Calculated properties

At the PET-MAD-S 1.6 (machine-learned potential) level, MoTi2N3 (space group P-3m1, no. 164) (remark: without LO-TO splitting) shows a highest zone-center phonon of 587 cm-1.
According to vdW-DF-C09, WVSe2Te2 (space group P-6m2, no. 187) has a magnetic moment of 0.1 μB/atom.
At the r2SCAN+rVV10 level, Cu3CTe (space group Pmmm, no. 47) (remark: doubtful: it includes the strain energy of another functional's geometry) shows a formation energy of 0.5 eV/atom.
According to GGA-PBEsol, Pd4Se3S5 (space group R3, no. 146) has a volume of 18 Å³/atom.
At the PET-OMat-S (machine-learned potential) level, Pt6TiSi2 (space group P-6, no. 174) shows a lowest optical phonon at the zone centre (negative if imaginary) of 51.49 cm⁻¹.
According to SevenNet-0 (machine-learned potential), MoZrTiN3 (space group P3m1, no. 156) has a shear modulus (Hill average) of 57.69 GPa, a Young's modulus (Hill average) of 160.5 GPa, an elastic constant C11 of 318.6 GPa, an elastic constant C12 of 197.0 GPa, an elastic constant C13 of 217.4 GPa and an elastic constant C33 of 308.2 GPa.
According to HSEsol, a freestanding sheet of MnPS3 (with the lattice vectors of MnPSe3) has a largest spin moment on one atom of 4.448 μB.
At the GGA-PBE level, Ta4MnP (space group P4/mcc, no. 124) shows a largest spin moment on one atom of 0.820 μB.
According to GGA-PBE, BaSrCd4Sb4 (space group P2/m, no. 10) has a lowest optical phonon at the zone centre (negative if imaginary) of 40.43 cm⁻¹.
According to PBE+D3(BJ), TiSn2S3Se3 (space group P3m1, no. 156) (ε_biax = +0.8% in the (0001) plane) (remark: doubtful: the gap is so narrow that the bands may be inverted) has an electron effective mass of 0.76 m_e.
According to HSE06@PBE, AlNO4 (space group P3_221, no. 154) has a calculated band gap of 7.5 eV.
At the PW91 level, In2SbCl (space group R-3m, no. 166) shows a density of states within about 0.2 eV of the Fermi level of 0.476 states/eV per atom.
At the PET-OMAD-S (machine-learned potential) level, TaW3 (space group Cmmm, no. 65) (remark: without LO-TO splitting) shows a highest zone-center phonon of 204 cm-1.
According to PET-OMAD-S (machine-learned potential), Sr2ZrTiO6 (space group P4/mmm, no. 123) (3 GPa) has a volume of 13 Å³/atom.
According to GGA-PBEsol, TiO2 (space group Fd-3m, no. 227) (ε_biax = -0.75% in the (110) plane) has a volume of 24 Å³/atom. In the lab, unstrained TiO2 (P42/mnm) shows a volume of 10.38 Å³/atom (diffraction).
According to GGA-PBEsol, ZnSe2O5 (space group Pbcn, no. 60) has a lattice constant a of 6.805 Å, a lattice constant b of 10.44 Å, a lattice constant c of 6.014 Å, a density of 4.717 g/cm³ and a mean distance to the nearest neighbour of 1.760 Å. Experimentally, it has a = 6.797, b = 10.412, c = 6.068 Å (X-ray diffraction, on the paper's own axes).
At the GGA-PBEsol level, a freestanding sheet of InSbSe3 shows a mean distance to the nearest neighbour of 2.755 Å, a height between the outermost atoms of 6.526 Å, a lattice constant a of 3.988 Å and a mean distance from the In site to its 6 nearest neighbours of 2.789 Å.
At the GGA-PBE level, a freestanding sheet of Ti4N4Cl3Br (remark: doubtful) shows an ionization potential of 6.5 eV.
At the r2SCAN+rVV10 level, Hf5ZrN6 (space group P2/m, no. 10) (+1% strain applied along the [010] axis) shows a density of states within about 0.4 eV of the Fermi level of 0.294 states/eV per atom.
According to PBE0, KNbO3 (space group Amm2) has a calculated band gap of 4.0 eV.
According to MACE-MPA-0 (machine-learned potential), In3GaAl2Sb6 (space group P-4m2, no. 115) (+2% (001) biaxial strain, out-of-plane dimension fixed) has an energy relative to the unstrained cell of 7.739 meV/atom and a mean in-plane stress, positive in tension of 1.807 GPa.
At the HSE06+D4 level, a freestanding sheet of BiInS3 (with the lattice vectors of BiInSe3) shows a calculated band gap of 1.8 eV.
At the GGA-PBEsol level, In2GaP3 (space group P3m1) shows a shear modulus (Hill average) of 36.57 GPa, a Young's modulus (Hill average) of 93.62 GPa, an elastic constant C11 of 124.3 GPa, an elastic constant C12 of 45.14 GPa and an elastic constant C13 of 39.72 GPa.
According to PET-OMAD-S (machine-learned potential), Nb6BiSb (space group Pm-3, no. 200) (ε_biax = -1% in the (001) plane) has a volume of 18 Å³/atom.